| compound | symmetry | experiment | method | lattice constant a [Å] | length of lattice vector b [Å] | unit-cell parameter c [Å] |
|---|---|---|---|---|---|---|
| GaIn3La3 | P-1 | - | DFT (r2SCAN) | 4.622 | 6.442 | 15.23 |
| CoN2O2I | Pnma | a = 10.58, b = 3.86, c = 12.66 Å (diffraction, on the paper's own axes) | r²SCAN+D3(BJ) | 10.32 | 3.826 | 12.54 |